PET-OMAD-S (machine-learned potential) run on NbVN2 (space group P3m1), +0.5% biaxial strain in the (0001) plane finished: ΔE vs. the undeformed cell = 0.917 meV/atom, average in-plane stress (tensile positive) = 3.025 GPa
PBEsol run on Cu₂SiO₄ (space group No. 141), uniaxially strained by +0.75% along [001] (remark: doubtful) finished: DOS within ~0.4 eV of EF = 0.274 states/eV per atom, stress along the uniaxial loading direction (positive for tension) = -0.009 GPa
LDA run on TiWO₅ (titanium tungsten oxide) (space group No. 38), biaxially strained by +1.5% in the (010) plane finished: a = 3.798 angstrom, lattice parameter b = 3.749 angstrom, unit cell dimension c = 12.74 angstrom, mass density = 5.706 g cm⁻³, average distance from each atom to its closest neighbor = 1.885 angstrom, minimum first-shell coordination distance d_min of O = 1.810 angstrom
rSCAN run on La₂ZnNbO₆ (lanthanum zinc niobium oxide) (space group No. 123) finished: DOS within ~0.2 eV of EF = 0.377 states/eV per atom
PBEsol run on InGa₃As₂Sb₂ (space group No. 6), (001) plane strained biaxially by -3%, remaining dimensions unchanged finished: average distance from each atom to its closest neighbor = 2.476 angstrom, minimum first-shell coordination distance d_min of Sb = 2.569 angstrom, maximum distance from Sb to its first-shell neighbors = 2.741 angstrom
GW (G0W0 from PBEsol) run on SnC₇ (tin carbide) (space group No. 215) finished: theoretical electronic band gap = 2.39 eV
PET-OMat-S (machine-learned potential) run on PtAgCuNi (space group Pmmm) finished: lowest optical phonon frequency at Γ (imaginary shown as negative) = -36.86 cm-1
PET-MAD-S 1.6 (machine-learned potential) run on scheelite-type strontium molybdate(VI) (space group No. 88), [001] axis strained by +3%, remaining dimensions unchanged finished: ΔE vs. the undeformed cell = 4.028 meV/atom, stress along the uniaxial loading direction (positive for tension) = 2.893 GPa
PBEsol+U run on Ba₃HfTi₂O₉ (barium hafnium titanium oxide) (space group No. 99) finished: electron band mass = 0.68 m₀
r2SCAN+rVV10 run on NbTaSTe₃ (space group No. 156) finished: DOS within ~0.2 eV of EF = 0.971 states/eV per atom
PBE run on beta′-AuZn, 15 GPa finished: mean atomic volume = 14.7 Å3/atom; vs experiment: AuZn (Pm-3m) at ambient pressure: volume 15.48 Å³/atom (diffraction)
r2SCAN run on Zr₂Rh₄AlSb (zirconium rhodium aluminum antimonide) (space group No. 166), biaxially strained by -1% in the (0001) plane finished: mean atomic volume = 16.4 Å3/atom
PBE run on PbGe₂Se₃ (space group No. 164), (0001) plane strained biaxially by +1.6%, remaining dimensions unchanged finished: average distance from each atom to its closest neighbor = 2.923 angstrom, minimum first-shell coordination distance d_min of Se = 2.887 angstrom, maximum distance from Se to its first-shell neighbors = 3.098 angstrom
MACE-MPA-0 (machine-learned potential) run on In-Sn compound In₆Sn (space group No. 12), biaxially strained by +0.75% in the (001) plane (remark: doubtful: it relaxed to a cell whose proportions differ from the given one's by over 8%) finished: mean atomic volume = 27.4 Å3/atom
PBE run on HfZr₂TiO₈ (hafnium zirconium titanium oxide) (space group No. 25) finished: enthalpy of formation = -3.29 eV atom⁻¹
HSE06+D3(BJ) run on AgP2BiSe6, sheet finished: theoretical electronic band gap = 2.35 eV
PBEsol run on La-Sc-In compound LaScIn₆ (space group No. 123), biaxially strained by +3.6% in the (001) plane (remark: doubtful) finished: ΔE vs. the undeformed cell = 20.62 meV/atom
PBE run on bismuth nickel oxide (space group No. 161), ferromagnetic (0001) sheets with alternating magnetization (remark: doubtful) finished: highest spin moment of any atom = 0.001 μ_B; vs experiment: BiNiO3 (P-1): ordered moment 1.76 μB (for Ni, 5 K, neutron powder diffraction)
TPSS run on Ni₂GaSb (nickel gallium antimonide) (space group No. 31) finished: theoretical electronic band gap = 0.00 eV
PBEsol run on Sr₃O₂Se (space group No. 164), same cell size and shape as Sr₃O₂S finished: theoretical lowest direct band-gap energy E_dir = 2.010 eV
PBEsol run on YH₂Cl (space group No. 191) finished: lowest optical phonon frequency at Γ (imaginary shown as negative) = -39.63 cm-1
PBE run on TaNb₃As₂P₂ (space group No. 8), uniaxially strained by -0.8% along [100] finished: DOS within ~0.2 eV of EF = 0.164 states/eV per atom, ΔE vs. the undeformed cell = 0.713 meV/atom, stress along the uniaxial loading direction (positive for tension) = -1.607 GPa
PET-MAD-S 1.6 (machine-learned potential) run on In₂GaSb₃ (indium gallium antimonide) (space group No. 44), uniaxially strained by -0.8% along [010] finished: mean atomic volume = 32.7 Å3/atom
WC run on paraelectric LiNbO3 (space group R-3c), +3% biaxial strain in the (0001) plane, other dimensions held finished: ΔE vs. the undeformed cell = 18.17 meV/atom, average in-plane stress (tensile positive) = 8.311 GPa